Simulation summary

Task: estimate the HSE06 result for Cd₂SnPbSb₄ in I4̄, No. 82.
Answer: volume 36 Å³/atom

As measured, Gd2CCl2 (P-3m1) has a volume of 23.20 Å³/atom (diffraction).
Task: estimate the r2SCAN+D3(BJ) result for 1T-Gd₂CCl₂.
Answer: volume 22 Å³/atom

Task: estimate the HSE06 result for L10 NiPt in P4/mmm.
Answer: volume 14 Å³/atom

Task: estimate the MS2 result for Ca4Au in Pm-3m.
Answer: volume 39 Å³/atom

Task: estimate the SevenNet-l3i5 (machine-learned potential) result for Cs₂ScInI₄Br₂ in P1̄, No. 2.
Answer: volume 45 Å³/atom

Q: What does rVV10 give for As₂OS₂ in Cmc2₁, No. 36?
A: The volume is 20 Å³/atom.

Task: estimate the HISS result for Ni₃Cu₂ in R3̄m, No. 166 (at 8 GPa) (remark: doubtful).
Answer: volume 11 Å³/atom

In the lab, unstrained Ti6O (P-31m) shows a volume of 15.43 Å³/atom (diffraction).
Task: estimate the HSE06 result for Ti₆O in P3̄1m, No. 162 (+3.6% uniaxial strain along [0001]).
Answer: volume 15 Å³/atom

Experimentally, NO2 (P21/c) at ambient pressure has a volume of 13.54 Å³/atom (228 K, diffraction).
Task: estimate the HSE06+D3 result for monoclinic NO₂ (at 6 GPa).
Answer: volume 10 Å³/atom

Task: estimate the r2SCAN+SOC result for V₅RhGa₂ in P4̄m2, No. 115.
Answer: volume 13 Å³/atom

Q: What does HSE12s give for PbV₂O₆ in P3̄1m, No. 162?
A: The volume is 12 Å³/atom.

Task: estimate the LDA result for MgZnTe₂ in P3̄1m, No. 162.
Answer: volume 24 Å³/atom